First-principles data

intermetallic MgSc2Hf (P4/mmm, no. 123), neutral Hf_Mg, supercell size: 48 atoms by PBEsol → DOS near EF (about ±0.4 eV) 1.149 states/eV per atom
intermetallic CrAl (P4/nmm, no. 129), neutral V_Al, in the aluminum-rich limit, using a cell of 32 atoms by PBEsol → E_f 2.50 eV
BaHgSnS4 (barium mercury tin sulfide) (Ama2, no. 40), neutral Sn_Hg, supercell size: 28 atoms by r2SCAN+D3(BJ)-ATM → calculated widest DOS gap near the Fermi level EF 1.462 eV, calculated energy gap between occupied and unoccupied states 1.462 eV [expt.: undoped BaHgSnS4 (Ama2): band gap = 2.77 eV (powder)]
PdPtCo2Ge2 (palladium platinum cobalt germanide) (P4mm, no. 99), neutral Co_Pt, supercell size: 24 atoms by PBEsol+DMFT → largest lasting magnetic moment of any d shell in the paramagnetic regime 0.698 μ_B, largest equal-time local magnetic moment of any d shell 1.521 μ_B
RuInO4 (P2/c), (001) surface, 7.8 Å film by r2SCAN (remark: not the ground state) → ionization potential 5.84 eV
Zn5SSe2Te2 (I-4m2, no. 119) by PET-OMAD-S (machine-learned potential) → bulk modulus B 58 GPa
Tl2SnFCl5 (I4mm, no. 107) by PBEsol → CBM effective mass 0.49 m0
MgCo6P4 (magnesium cobalt phosphide) (P-6m2, no. 187), S_P (9-fold site), 1/12 substitution by r2SCAN+SOC (remark: doubtful: it includes the strain energy of another functional's geometry) → ΔE_sub 1.43 eV
intermetallic Sr2Pd4AuGa3 (P-4m2, no. 115), neutral Au_i, supercell size: 30 atoms by r2SCAN (remark: doubtful: a label or description may not fit the structure that was computed) → largest atomic shift in the host crystal 3.110 Å
TaWS3Te (Cm, no. 8) by r2SCAN+rVV10 → DOS near EF (about ±0.2 eV) 0.484 states/eV per atom
Fe2Pt2PdMn2Ni (C2/m, no. 12) by r2SCAN (remark: doubtful: it relaxed to a cell whose proportions differ from the given one's by over 8%) → DOS near EF (about ±0.4 eV) 0.561 states/eV per atom, DOS spin polarization near EF -55.26 %, max. atomic spin moment ms 4.015 μ_B, energy relative to the composition-weighted average of Fe2Pt2PdNi3 and Fe2Pt2PdMn3 in their C2/m forms -62.47 meV/atom
intermetallic MnPd9Au2 (P4/mmm, no. 123), Cu_Au, 1/4 substitution by SevenNet-l3i5 (machine-learned potential) → ΔE_sub -0.04 eV
BaCoTaO5 (barium cobalt tantalum oxide) (C2/c, no. 15) by r2SCAN → E_f -2.59 eV atom⁻¹
SbH4I (P4/nmm, no. 129) by PET-OMAD-S+D3(BJ) (machine-learned potential) → bulk modulus B 20 GPa
Ga2B5N6As (Cm), neutral B vacancy (site 3 of 5), 42-atom cell, from the pure elements by PET-OMAD-S+D3(BJ) (machine-learned potential) → E_f 3.59 eV
intermetallic RhCu2In (I-4m2, no. 119), neutral In_Rh, 32-site supercell, all Δμ = 0 relative to the elemental phases by HSE06 (remark: doubtful: it includes the strain energy of another functional's geometry) → E_f 1.75 eV